DFT results

compound	symmetry	case	functional	remark	result	measured
NiAgCuAl	Pmmm	-	HSE06	-	theoretical bandgap energy 0.0 eV	-
BaSiP2O8	C2/m	-	r2SCAN	-	electron band mass 0.53 m0	-
WC-type niobium nitride	-	-	rMS-RPBEl	-	DOS within ~0.2 eV of E_F 0.105 states/eV per atom	-
Pt3ZnPbSb	Cm	-	HSE06	doubtful: it includes the strain energy of another functional's geometry	relative energy vs. Amm2 ordering -9.975 meV atom⁻¹	-
CI2Se4	Pna21	-	HSE06+D3	-	lattice constant a 22.30 Å; unit cell dimension b 4.552 Å; lattice constant c 8.811 Å; density 4.321 g/cc; average nearest-neighbor distance 2.178 Å; minimum distance from I to its nearest neighbors 2.678 Å	-
Fe (iron)	Fm-3m	-	r2SCAN	doubtful	average volume per atom 12 Å3/atom	volume = 11.58 Å³/atom (diffraction)
Ni4SnSb	P4mm	-	LDA	-	DOS within ~0.2 eV of E_F 0.661 states/eV per atom	-
SiO2 (silica)	Cc	+3% shear strain between [010] and [001]	GLLB-SC	-	electron band mass 0.60 m0	SiO2 (amorphous): electron mass = 0.5 m_e (film, tunnelling effective mass, thermally grown thin oxide, Fowler-Nordheim tunnelling)